formula  space group  case  method  remark  result  observed
TaNbO2I6  Cm  -  MACE-MPA-0+D3(BJ) (machine-learned potential)  -  highest Γ-point phonon frequency of the simulation cell 324.7 1/cm  -
Z phase (CrTaN)  -  +1.5% biaxial strain in the (001) plane  PBEsol  -  cell volume per atom 11.1 Å³ per atom  -
FeMnNb4Ta4  #65  +1.6% uniaxial strain along [010]  r²SCAN  -  longest Fe bond length in the first coordination shell 2.701 Å; ⟨ε⊥⟩ -0.419 %  -
InZn2Ca2  #71  -  r2SCAN+SOC  -  cell volume per atom 24.1 Å³ per atom  -
AgCu  P63/mmc  -  HSE06  doubtful: it includes the strain energy of another functional's geometry  enthalpy of formation 0.35 eV per atom  -
double perovskite La2MgGeO6  -  -  r²SCAN  -  calculated band gap Eg 4.92 eV  -
MgCa2N2  #12  +1% biaxial strain in the (001) plane, other dimensions held  r²SCAN  -  calculated Eg^dir 0.621 eV  -
ordered Sn0.75Si0.25O2  #143  -  rigid-ion Morse (force field)  -  modulus of rigidity (Hill average) 7.44 GPa; E_Hill 21.27 GPa; highest Γ-point phonon frequency of the simulation cell 992.1 1/cm; Poisson's ratio νH in the Hill approximation 0.429  -
ScLaInSn  F-43m  -  PBEsol  -  calculated band gap Eg 0.00 eV  -
AlAgS2  #166  -  r²SCAN  -  calculated Eg^dir 2.574 eV  AlAgS2 (I-42d): band gap = 3.13 eV (single crystal, room-temperature gap)
ZnMgSi2As4  #7  -  PBEsol  -  lowest ω_opt(Γ) (< 0 if imaginary) 55.15 1/cm  -
Ga3CoY2  #8  -  PBEsol  -  electronic DOS in a window of about ±0.2 eV centered on the Fermi energy 0.726 states/eV per atom; modulus of rigidity (Hill average) 45.37 GPa; E_Hill 116.9 GPa; polarization-averaged intraband plasma energy 3.438 eV; directionally averaged resistivity–mean free path product 14.78 10⁻¹⁶ Ω m²; Poisson's ratio νH in the Hill approximation 0.288  -
Sc2PSe  C2/m  -  HSE06  -  electronic DOS in a window of about ±0.4 eV centered on the Fermi energy 0.313 states/eV per atom; highest Γ-point phonon frequency of the simulation cell 310.8 1/cm  -
AuAg2  #139  on the lattice of Pd2Au  r²SCAN  -  mean NN distance 2.801 Å; mean distance d_avg of the 12 nearest atoms from the Ag site 2.811 Å  -
TaLaBa2O6  #12  -1% biaxial strain in the (001) plane  r²SCAN  without LO-TO splitting  highest-frequency Γ mode without LO–TO splitting 790 1/cm  -
ordered In0.25Al0.75  #65  -  r²SCAN  -  electronic DOS in a window of about ±0.2 eV centered on the Fermi energy 0.393 states/eV per atom; polarization-averaged intraband plasma energy 12.00 eV; directionally averaged resistivity–mean free path product 5.521 10⁻¹⁶ Ω m²  -